Within r²SCAN+rVV10, La$_2$InO$_2$ (I4/mmm, #139) is found to have a bulk modulus B$_0$ of 58 GPa.
Within r²SCAN, Ba1 O9 Si3 Sn1 (#188) is found to have a self-trapped hole level depth of 2.05 eV and a self-trapping energy E$_{ST}$ of a hole of 0.736 eV.
Within r²SCAN, CoRh$_2$Pb$_3$ (Pmma, #51) is found to have an E$_{form}$ of 0.0 eV per atom.
Within r²SCAN, ScNbNi$_2$Sn$_2$ (R3m, #160) is found to have a total magnetic moment per atom of 0.0 μ_B/atom.
Within GGA-PBEsol, the (211) surface of Nb5Si3 (I4/mcm) is found to have a surface energy per unit area of 2.8 J m-2.
Within r²SCAN, Rh$_{36}$PtSn$_{23}$ (R3, #146) is found to have a shear modulus of 47 GPa and a Young's modulus (Y) of 128 GPa.
TbGaI (P$\bar{3}$m1, #164) was studied in optB86b-vdW, where its E$_{form}$ equals -1.1 eV per atom.
Within r²SCAN, Hf$_6$C$_5$Cl (C2/m, #12) is found to have an average volume per atom of 13 Å³ per atom.
Within r²SCAN, a (001)-oriented surface of V$_2$Cr$_2$C$_3$ (Cmcm, #63) is found to have a surface energy per unit area of 2.3 J m-2.
Within r²SCAN+rVV10, a (111)-oriented surface of potassium tritelluride (Pnma, #62) is found to have a surface energy per unit area of 0.3 J m-2.
Within r²SCAN, PrRhSi2 (Cmcm) (remark: 4f moments left out) is found to have a total magnetic moment per atom of 0.0 μ_B/atom.
Within r²SCAN, CaAl2O(BO3)2 (R-3c) is found to have a bulk modulus B$_0$ of 110 GPa.
When BiMnO3 (C2/c) is measured, the band gap is 0.9 eV (monoclinic distorted perovskite, powder, soft X-ray emission and absorption). bismuth manganite (C2/c, #15) was studied in HSE06, where its calculated direct band gap equals 0.42 eV.
Within PBE0, Zn$_{16}$TcSi$_{15}$O$_{48}$ (P1, #1) is found to have a calculated bandgap energy of 3.9 eV.
Within r²SCAN, a (170)-oriented surface of GdPtZn$_2$ (Cmcm, #63) is found to have a work function φ of 3.4 eV.
Within HSE06, Sr2CaZr3O9 (P4/mmm) is found to have a calculated bandgap energy of 4.9 eV.
Within r²SCAN+rVV10, yttrium hexaboride (Pm$\bar{3}$m, #221) is found to have a calculated bandgap energy of 0.0 eV.
Within r²SCAN, NaSrSnNbO$_6$ (F$\bar{4}$3m, #216) is found to have a bulk modulus B$_0$ of 180 GPa.
Within r²SCAN, TaNb$_5$C$_6$ (C2/m, #12) is found to have a theoretical density of 8.84 g/cm^3, a formation energy with respect to competing phases of 9 meV per atom, an atomization energy per atom of 7.78 eV per atom and a N(E$_F$) of 0.33 per eV per atom.
Rb2MgCl4 (I4/mmm) was studied in EOM-CCSD, where its mean photon energy of the F-centre absorption band by equation-of-motion CCSD equals 2.88 eV, its position of the lowest-energy component of the F-center band from equation-of-motion CCSD equals 2.638 eV and its F-band splitting from EOM-CCSD equals 0.37 eV.
The neutral point defect V$_{O}$ in Li$_4$Cu$_3$Mn$_3$Sn$_2$O$_{16}$ (Cm, #8) was studied in r²SCAN+U, where its change in net spin moment caused by a single vacancy equals 2 Bohr magnetons.
SrZn4O5 (P3m1) was studied in HSE06, where its calculated bandgap energy equals 1.5 eV.
Within LDA against the same mixture relaxed again, Zr$_6$CoAs$_2$ (P$\bar{6}$2m, #189) (compare: mixture) is found to have a ΔE$_{LDA}$ vs. competing-phase mixture of -36 meV per atom.
Within r²SCAN, Ba$_9$Sc$_2$Si$_6$O$_{24}$ (R$\bar{3}$, #148) is found to have an average volume per atom of 15 Å³ per atom.